Task: estimate the DFT (r2SCAN) result for SnGe4 (Imma, #74) (+2.4% biaxial strain in the (100) plane) (remark: without LO-TO splitting).
Answer: ω_max(Γ) 267 cm-1

Task: estimate the HSE06+D3(BJ) result for HfSnTe4 (P3m1).
Answer: atomic volume 29.5 Å³/atom

Task: estimate the TM result for HgAg2I4 (P-42m, #111).
Answer: atomic volume 36.3 Å³/atom
When HgAg2I4 (P-42m) is measured, the volume is 36.41 Å³/atom (diffraction).

Task: estimate the DFT (r2SCAN) result for Nb2O5 (C2/m) (+0.8% uniaxial strain along [100]).
Answer: longest O–neighbour distance in the first coordination sphere 1.908 angstrom and mean strain normal to the load axis -0.030 %

Task: estimate the DFT (r2SCAN) result for V8MoNb3 (P-4m2, #115).
Answer: atomic volume 14.8 Å³/atom

Q: What does vdW-DF3-opt2 give for P3Cl (Cmc2_1, #36)?
A: The atomic volume is 20.1 Å³/atom.

Task: estimate the HSEsol result for RhLa2 (R-3m, #166).
Answer: computed band-gap energy 0.00 eV

Task: estimate the DFT (r2SCAN) result for AgY2F8 (C2/m, #12) (remark: without LO-TO splitting).
Answer: ω_max(Γ) 491 cm-1

Q: What does BLYP give for BaMgCd (P-6m2) (on the lattice of BaMgAg)?
A: The electronic DOS in a window of about ±0.2 eV centered on the Fermi energy is 0.909 states/eV per atom and the Fermi-surface average of vF is 4.177 10⁵ m/s.

Q: What does hybrid DFT (HSE06) give for InSnRbBr4Cl2 (C2, #5) (-2.4% biaxial strain in the (001) plane, other dimensions held)?
A: The computed lowest direct bandgap is 3.307 eV.

Task: estimate the PET-OMAD-S (machine-learned potential) result for AgY2Mg (Fm-3m, #225) (remark: without LO-TO splitting).
Answer: ω_max(Γ) 229 cm-1

Task: estimate the hybrid DFT (HSE06) result for Ga2Ru3Ta (P4/mmm, #123).
Answer: computed band-gap energy 0.00 eV